Calculated properties

* Cs4MnAs2Cl12 [R-3m, No. 166]: DFT (PBEsol) ΔHf -1.4 eV per atom
* tungsten(IV) sulfide, sheet, -2% in-plane biaxial strain: DFT (PBE) conduction band minimum below the vacuum level 3.7 eV
* MgPb2S2Se [Imm2, No. 44], biaxial ε∥ = -4.5%, (001) plane: DFT (PBEsol) maximum distance from Mg to its first-shell neighbors 2.807 Å, out-of-plane strain normal to (001) 3.527 %
* Fe6SnPb2Si3 [P3m1, No. 156]: DFT (PBEsol) D(E) averaged from about 0.4 eV below to about 0.4 eV above EF 0.976 states/eV per atom, spin polarization near EF -53.73 %, largest on-site spin moment 1.240 μ_B
* ordered W0.5Mo0.5O3, sheet: rVV10 (remark: doubtful) conduction band minimum below the vacuum level 7.6 eV
* WGeO4 [Pnna, No. 52], biaxial ε∥ = -1%, (010) plane: r2SCAN meta-GGA (remark: doubtful) directional harmonic mean hole mass ⟨1/mh*⟩⁻¹ 2.634 m₀
* γ-gallium monoselenide [R3m, No. 160], biaxial ε∥ = +1.5%, (0001) plane: PBE+D3(BJ) calculated E_gap 0.4 eV; vs lab value: unstrained GaSe (R3m): band gap 2.0 eV
* Hf2TaNbN4 [Pmm2]: DFT (PBEsol) (remark: doubtful) mean distance between the hafnium site and the 6 closest atoms 2.245 Å
* Bi4Sb2Te9, sheet, -0.5% biaxial strain in its plane: DFT (PBEsol) strain energy 0.379 meV/atom, average in-plane stress (tensile positive) -0.376 N/m
* YSc5N6 [Pmmm, No. 47], biaxial ε∥ = -1%, (001) plane: r2SCAN meta-GGA strain energy 3.807 meV/atom, mean in-plane stress σ∥ (positive = tensile) -4.801 GPa
* cadmium dichloride, sheet: SCAN ionisation energy 8.4 eV
* InBN2 [R3m, No. 160], P = 2.5 GPa: optB88-vdW electron effective mass m* 0.17 m₀
* MgCdZnO3 [Cm, No. 8], biaxial ε∥ = +0.5%, (001) plane: MACE-MPA-0 (machine-learned potential) volume 14 Å³/atom
* BaSrTi2O6 [P4mm], +1.5% biaxial strain in the (001) plane: rSCAN (remark: doubtful) directional harmonic mean hole mass ⟨1/mh*⟩⁻¹ 1.205 m₀
* w-boron monoarsenide: DFT (PBE) ΔHf 0.0 eV per atom
* Sn3Si4C3Ge4 [R3m, No. 160], P = 2 GPa: r2SCAN+rVV10 volume 18 Å³/atom
* YH2F [P4/mmm, No. 123], P = 3 GPa: HSE06@PBE calculated Eg (direct) 3.652 eV
* Mg3Pt3As4 [P-43m, No. 215]: PET-OMat-S (machine-learned potential) ΔHf -0.3 eV per atom
* Ge5HfN8 [I-4, No. 82]: PET-OMat-S (machine-learned potential) volume 12 Å³/atom
* In2GeSiO7 [C2/m, No. 12], C2/m ordered phase, 0% dissimilar pairs: revPBE calculated E_gap 1.7 eV
* Ba2ZrSnO6 [P4/mmm, No. 123], biaxial ε∥ = -2.4%, (001) plane: rigid-ion Morse (force field) strain energy 20.65 meV/atom, mean in-plane stress σ∥ (positive = tensile) -10.10 GPa
* hexagonal boron nitride, biaxial ε∥ = +1%, (0001) plane: DFT (PBE) electron effective mass m* 0.51 m₀
* Mg2CdZnO4 [P3m1, No. 156], +2% biaxial strain parallel to (11-20), zero out-of-plane strain: PET-OMat-S (machine-learned potential) (remark: without LO-TO splitting) maximum zone-center phonon frequency (no LO-TO splitting) 576 cm⁻¹
* CdCuPb2O4 [I4mm, No. 107]: rVV10 D(E) averaged from about 0.4 eV below to about 0.4 eV above EF 0.237 states/eV per atom